Calculated properties

When Mg1 Mn1 Si1 (space group P4/nmm) is calculated with DFT-r2SCAN, the maximum local moment m<sub>max</sub> is 3.30 μB, the magnetization is 0.00 T, the magnitude of the spin polarization at the Fermi level is 0.0 % and the min(E<sub>non</sub>-FM) − E<sub>FM</sub> is -76 meV per magnetic atom.

Measurements on Mn1 O6 Sb2 (P-31m) find a saturation moment per atom of 0.5444 μB (powder, in a saturating field, 2.4 K, pulsed-field magnetisation up to 25 T). Measurements on Mn1 O6 Sb2 (P321) find an ordered moment of 4.12 μB (for Mn, 6 K, neutron powder diffraction). When Mn1 O6 Sb2 (space group P-31m) is calculated with r2SCAN+U, the maximum local moment m<sub>max</sub> is 4.37 μB, the magnetization is 0.00 T and the min(E<sub>non</sub>-FM) − E<sub>FM</sub> is -4 meV per magnetic atom.

When C1 Cr2 Ge2 Th1 (space group P4/mmm) is calculated with DFT-PBE, the maximum local moment m<sub>max</sub> is 0.54 μB, the magnetization is 0.00 T, the magnitude of the spin polarization at the Fermi level is 0.0 % and the min(E<sub>non</sub>-FM) − E<sub>FM</sub> is -13 meV per magnetic atom.

We ran DFT-r2SCAN on Co1 Fe1 P1 (space group Pnma) and found that its maximum local moment m<sub>max</sub> is 2.15 μB, its magnetization is 0.78 T, its magnitude of the spin polarization at the Fermi level is 42 % and its min(E<sub>non</sub>-FM) − E<sub>FM</sub> is 33 meV per magnetic atom.

We ran DFT-r2SCAN on CrAl6 (space group Cmcm) and found that its maximum local moment m<sub>max</sub> is 1.67 μB, its magnetization is 0.00 T, its magnitude of the spin polarization at the Fermi level is 0.0 % and its min(E<sub>non</sub>-FM) − E<sub>FM</sub> is -8.8 meV per magnetic atom.

When Mn1 Mo1 P1 (space group Pnma) is calculated with DFT-r2SCAN, the maximum local moment m<sub>max</sub> is 2.31 μB, the magnetization is 0.00 T, the magnitude of the spin polarization at the Fermi level is 0.0 % and the min(E<sub>non</sub>-FM) − E<sub>FM</sub> is -78.1 meV per magnetic atom.

We ran DFT-r2SCAN on As1 La2 Ru1 Si1 (space group P4/nmm) (remark: the magnetic order is undecided) and found that its maximum local moment m<sub>max</sub> is 0.08 μB, its magnetization is 0.03 T and its magnitude of the spin polarization at the Fermi level is 16 %.

When Mo2 Ni15 Sr2 (space group R-3m) is calculated with DFT-r2SCAN, the maximum local moment m<sub>max</sub> is 0.59 μB, the magnetization is 0.28 T, the magnitude of the spin polarization at the Fermi level is 38 % and the min(E<sub>non</sub>-FM) − E<sub>FM</sub> is 24 meV per magnetic atom.

We ran DFT-r2SCAN on TlCuF3 (space group I4/mcm) and found that its maximum local moment m<sub>max</sub> is 0.72 μB, its magnetization is 0.00 T and its min(E<sub>non</sub>-FM) − E<sub>FM</sub> is -60 meV per magnetic atom.

We ran DFT-r2SCAN on Eu1 Os2 Si2 (space group I4/mmm) and found that its maximum local moment m<sub>max</sub> is 6.69 μB, its magnetization is 0.94 T, its magnitude of the spin polarization at the Fermi level is 39 % and its min(E<sub>non</sub>-FM) − E<sub>FM</sub> is 24 meV per magnetic atom.

When Mn2TeI2 (space group P-3m1) is calculated with r2SCAN+rVV10, the maximum local moment m<sub>max</sub> is 4.46 μB, the magnetization is 0.00 T and the min(E<sub>non</sub>-FM) − E<sub>FM</sub> is -45.4 meV per magnetic atom.

When Ge1 Pr1 Zr1 (space group I4/mmm) is calculated with r2SCAN+rVV10 (remark: 4f moments left out), the maximum local moment m<sub>max</sub> is 0.55 μB, the magnetization is 0.25 T, the magnitude of the spin polarization at the Fermi level is 15 % and the min(E<sub>non</sub>-FM) − E<sub>FM</sub> is 32 meV per magnetic atom.

We ran DFT-r2SCAN on ErLuNi2I (space group P63mc) (remark: 4f moments left out) and found that its maximum local moment m<sub>max</sub> is 0.10 μB, its magnetization is 0.02 T and its magnitude of the spin polarization at the Fermi level is 21 %.

When Br1 Cl2 Gd1 (space group C2/m) is calculated with r2SCAN+rVV10, the maximum local moment m<sub>max</sub> is 6.95 μB, the magnetization is 0.00 T and the min(E<sub>non</sub>-FM) − E<sub>FM</sub> is -2 meV per magnetic atom.

In the lab, MnAs (P63/mmc) shows an ordered moment of 2.7 μB (NiAs type, powder, for Mn, 293 K, magnetic form factor extrapolated to zero scattering vector, neutron diffraction) and a saturation magnetisation of 0.842 T (hexagonal). When α-MnAs (space group P6<sub>3</sub>/mmc) is calculated with DFT-r2SCAN, the maximum local moment m<sub>max</sub> is 3.73 μB, the magnetization is 1.23 T, the magnitude of the spin polarization at the Fermi level is 7 % and the min(E<sub>non</sub>-FM) − E<sub>FM</sub> is 75 meV per magnetic atom.

When Ca2CuNiN2 (space group P42/mnm) is calculated with DFT-r2SCAN, the maximum local moment m<sub>max</sub> is 0.64 μB, the magnetization is 0.13 T, the magnitude of the spin polarization at the Fermi level is 100 % and the min(E<sub>non</sub>-FM) − E<sub>FM</sub> is 9 meV per magnetic atom.

As measured, NdCrO4 (I41/amd) has an ordered moment of 0.66 μB (for Cr, 2 K, powder neutron diffraction). When zircon-type NdCrO<sub>4</sub> is calculated with DFT-PBEsol (remark: 4f moments left out; the magnetic order is undecided), the maximum local moment m<sub>max</sub> is 0.72 μB, the magnetization is 0.14 T, the magnitude of the spin polarization at the Fermi level is 100 % and the min(E<sub>non</sub>-FM) − E<sub>FM</sub> is 1 meV per magnetic atom.

When Ir1 Mo1 Si1 (space group Pnma) is calculated with DFT-r2SCAN, the maximum local moment m<sub>max</sub> is 0.61 μB, the magnetization is 0.00 T, the magnitude of the spin polarization at the Fermi level is 0.0 % and the min(E<sub>non</sub>-FM) − E<sub>FM</sub> is -10 meV per magnetic atom.

When Gd1 Pb1 Pt1 (space group P-62m) is calculated with DFT-r2SCAN (remark: the magnetic order is undecided), the maximum local moment m<sub>max</sub> is 7.09 μB, the magnetization is 0.00 T, the magnitude of the spin polarization at the Fermi level is 0.0 % and the min(E<sub>non</sub>-FM) − E<sub>FM</sub> is -1 meV per magnetic atom.

We ran DFT-PBEsol on BaLaCuO4 (space group I4mm) and found that its maximum local moment m<sub>max</sub> is 0.36 μB, its magnetization is 0.00 T, its magnitude of the spin polarization at the Fermi level is 0.0 % and its min(E<sub>non</sub>-FM) − E<sub>FM</sub> is -20 meV per magnetic atom.

We ran DFT-r2SCAN on Eu2O2Br (space group I4/mmm) (remark: the magnetic order is undecided) and found that its maximum local moment m<sub>max</sub> is 6.30 μB, its magnetization is 1.44 T, its magnitude of the spin polarization at the Fermi level is 100 % and its min(E<sub>non</sub>-FM) − E<sub>FM</sub> is 1 meV per magnetic atom.

When Ac1 Be1 Si1 (space group I4<sub>1</sub>md) is calculated with DFT-r2SCAN, the maximum local moment m<sub>max</sub> is 0.13 μB, the magnetization is 0.12 T and the magnitude of the spin polarization at the Fermi level is 44 %.

When Re2 Si2 V1 (space group P4/mbm) is calculated with DFT-r2SCAN, the maximum local moment m<sub>max</sub> is 1.70 μB, the magnetization is 0.00 T, the magnitude of the spin polarization at the Fermi level is 0.0 % and the min(E<sub>non</sub>-FM) − E<sub>FM</sub> is -187 meV per magnetic atom.

When Li3 P2 Pd1 Sr4 (space group R3m) is calculated with DFT-r2SCAN, the maximum local moment m<sub>max</sub> is 0.06 μB, the magnetization is 0.03 T and the magnitude of the spin polarization at the Fermi level is 5 %.